Ba<sub>3</sub>NbSn<sub>2</sub>O<sub>9</sub> (No. 164) by MACE-MPA-0 (machine-learned potential) => minimum optical phonon frequency ω<sub>min</sub> at the Γ point (imaginary modes negative) 83.03 cm^-1
InAlP2 (P3m1), at 2 GPa by mBEEF => computed band gap 2.01 eV [measured: Al0.5In0.5P (alloy, F-43m): smallest direct gap 2.69 eV (film, 5 K)]
BaSrAlNbO6 (F-43m) by r2SCAN meta-GGA (remark: doubtful) => electron band mass 1.00 mₑ
Ca2MgS3 (Cc) by r2SCAN meta-GGA => static dielectric constant 6.2
V2Pd (Fd-3m) by MEAM (force field) => VRH shear modulus G 92.38 GPa, Hill Young's modulus E<sub>H</sub> 237.9 GPa, Hill-averaged Poisson ratio 0.287, polycrystalline longitudinal elastic wave velocity v<sub>l</sub> 6.117 km/s, aggregate shear-wave velocity V<sub>S</sub> 3.341 km/s, Debye characteristic temperature from elastic data 461.0 K
hexagonal GaTe, [11-20], [1-100] shear strain component = +1.8% by DFT-LDA (remark: doubtful: the gap is so narrow that the bands may be crossed or inverted) => computed direct band gap 0.519 eV [measured: GaTe (P63/mmc): smallest direct gap 1.45 eV (film, optical transmission)]
HgZn<sub>2</sub>Te<sub>3</sub> (No. 20) by PET-OMat-S (machine-learned potential) => minimum optical phonon frequency ω<sub>min</sub> at the Γ point (imaginary modes negative) 25.09 cm^-1, directionally averaged lattice thermal conductivity κ<sub>L</sub> at room temperature 1.754 W/mK, mean κ<sub>lat</sub> of the monoisotopic crystal at room temperature 1.770 W/mK
MgZn<sub>5</sub>S<sub>4</sub>Se<sub>2</sub> (No. 156), +2% biaxial strain parallel to (0001), zero out-of-plane strain by HSE06 hybrid DFT => computed direct band gap 2.660 eV
MgHg<sub>4</sub>Se<sub>5</sub> (No. 160) by DFT (PBEsol) => minimum optical phonon frequency ω<sub>min</sub> at the Γ point (imaginary modes negative) 17.30 cm^-1
MgInGa<sub>4</sub>Se<sub>8</sub> (No. 216) by HSE06 hybrid DFT => computed band gap 0.00 eV
RuGa<sub>2</sub> (No. 70), +1.5% (001) biaxial strain by WC+SOC => computed band gap 0.22 eV [measured: unstrained RuGa2 (Fddd): optical gap 0.85 eV (300 K, direct)]
BeZnGe<sub>2</sub>N<sub>4</sub> (No. 82), at 1.5 gigapascals by DFT (PBEsol) => computed band gap 2.42 eV